Computed values

* MgCdHgS<sub>3</sub> (No. 156): PBEsol (remark: without LO-TO splitting) ω<sub>max</sub>(Γ) 346 cm-1
* Hg5S2SeTe2 (R3m): r2SCAN (remark: without LO-TO splitting) ω<sub>max</sub>(Γ) 260 cm-1
* RbNaLi<sub>2</sub>Se<sub>2</sub> (No. 99): PET-OMat-S (machine-learned potential) (remark: without LO-TO splitting) ω<sub>max</sub>(Γ) 381 cm-1
* Ti<sub>6</sub>Zn<sub>2</sub>C (No. 189): PBEsol (remark: without LO-TO splitting) ω<sub>max</sub>(Γ) 598 cm-1
* Zn<sub>4</sub>InGaO<sub>7</sub> (No. 194), +3% uniaxial strain along [1-100]: PBEsol (remark: without LO-TO splitting) ω<sub>max</sub>(Γ) 614 cm-1
* Zn2Hg2SSeTe2 (Cmm2): PBEsol (remark: without LO-TO splitting) ω<sub>max</sub>(Γ) 257 cm-1
* Zr<sub>3</sub>VP<sub>4</sub> (No. 156): r2SCAN (remark: without LO-TO splitting) ω<sub>max</sub>(Γ) 389 cm-1
* niobium ditelluride (No. 194): r2SCAN+D3(BJ) (remark: without LO-TO splitting) ω<sub>max</sub>(Γ) 262 cm-1; vs expt.: NbTe2 (monoclinic distorted 1T, C2/m): highest zone-centre phonon = 254.1 cm⁻¹ (Raman spectroscopy)
* Nb4TiCN4 (P-6m2): HSE06 (remark: without LO-TO splitting) ω<sub>max</sub>(Γ) 690 cm-1
* Pb<sub>4</sub>Sn<sub>2</sub>SeTe<sub>5</sub> (No. 156): MACE-MPA-0 (machine-learned potential) (remark: without LO-TO splitting) ω<sub>max</sub>(Γ) 143 cm-1
* ZnSb<sub>2</sub>Te (No. 160): PET-OMAD-S+D3(BJ) (machine-learned potential) (remark: without LO-TO splitting) ω<sub>max</sub>(Γ) 207 cm-1
* KLiHgS2 (I-4m2): PET-MAD-S 1.6 (machine-learned potential) (remark: without LO-TO splitting) ω<sub>max</sub>(Γ) 306 cm-1
* BaPb<sub>2</sub>O<sub>3</sub> (No. 71): r2SCAN (remark: without LO-TO splitting) ω<sub>max</sub>(Γ) 308 cm-1
* BaV<sub>2</sub>PdO<sub>8</sub> (No. 147), +2% biaxial strain in the (11-20) plane: PBEsol (remark: without LO-TO splitting) ω<sub>max</sub>(Γ) 925 cm-1
* MgZrNi<sub>2</sub> (No. 225): r2SCAN (remark: without LO-TO splitting) ω<sub>max</sub>(Γ) 301 cm-1
* BaCo<sub>2</sub>B<sub>2</sub> (No. 139): PBEsol (remark: without LO-TO splitting) ω<sub>max</sub>(Γ) 624 cm-1
* hexagonal Sb<sub>2</sub>Te (No. 164), +1% biaxial strain in the (0001) plane: rVV10 (remark: without LO-TO splitting) ω<sub>max</sub>(Γ) 159 cm-1; vs expt.: Sb2Te (P-3m1): highest zone-centre phonon = 162 cm⁻¹ (film, Raman at room temperature)
* BaPdSn2 (R-3m): GAM (remark: without LO-TO splitting) ω<sub>max</sub>(Γ) 136 cm-1
* NbPO5 (P4/nmm), +1.6% biaxial strain in the (100) plane: HSE06 (remark: without LO-TO splitting) ω<sub>max</sub>(Γ) 1177 cm-1
* RbNa<sub>2</sub>AgO<sub>2</sub> (No. 58): HSE06 (remark: without LO-TO splitting) ω<sub>max</sub>(Γ) 560 cm-1
* V<sub>2</sub>Ag (No. 69): PET-MAD-S 1.6 (machine-learned potential) (remark: without LO-TO splitting) ω<sub>max</sub>(Γ) 316 cm-1
* cubic perovskite CsYbCl<sub>3</sub> (No. 221), +0.8% uniaxial strain along [110]: PBEsol (remark: without LO-TO splitting) ω<sub>max</sub>(Γ) 242 cm-1
* ZrNbAs (No. 139), -0.8% biaxial strain in the (001) plane: PET-OMAD-S (machine-learned potential) (remark: without LO-TO splitting) ω<sub>max</sub>(Γ) 262 cm-1
* YMoN<sub>3</sub> (No. 40): PET-OMat-S (machine-learned potential) (remark: without LO-TO splitting) ω<sub>max</sub>(Γ) 893 cm-1
* BaSr<sub>2</sub>Mg (No. 225): PET-OMat-S (machine-learned potential) (remark: without LO-TO splitting) ω<sub>max</sub>(Γ) 121 cm-1
* Cd<sub>3</sub>HgZn<sub>2</sub>Te<sub>6</sub> (No. 8), +3% biaxial strain in the (100) plane, other dimensions held: r2SCAN (remark: without LO-TO splitting) ω<sub>max</sub>(Γ) 160 cm-1
* Ag<sub>2</sub>SOH<sub>2</sub> (No. 31): PBEsol (remark: without LO-TO splitting) ω<sub>max</sub>(Γ) 3562 cm-1
* beta-lead dioxide (No. 136), +1% biaxial strain in the (110) plane: LDA (remark: without LO-TO splitting) ω<sub>max</sub>(Γ) 643 cm-1; vs expt.: unstrained PbO2 (P42/mnm): highest zone-centre phonon = 653 cm⁻¹ (Raman)
* LuAgO (No. 129): MACE-MPA-0 (machine-learned potential) (remark: without LO-TO splitting) ω<sub>max</sub>(Γ) 498 cm-1
* Ag<sub>2</sub>HgGeTe<sub>4</sub> (No. 82), -0.75% biaxial strain in the (001) plane: SG4 (remark: without LO-TO splitting) ω<sub>max</sub>(Γ) 211 cm-1
* 3R-tantalum disulfide (No. 160), +2% biaxial strain in the (0001) plane, other dimensions held: r2SCAN+D3(BJ) (remark: without LO-TO splitting) ω<sub>max</sub>(Γ) 401 cm-1; vs expt.: unstrained TaS2 (2H, P63/mmc): highest zone-centre phonon = 404 cm⁻¹ (single crystal, 300 K, Raman spectroscopy)
* IrAgCu<sub>2</sub> (No. 123), at 5 GPa: HSE06 (remark: without LO-TO splitting) ω<sub>max</sub>(Γ) 231 cm-1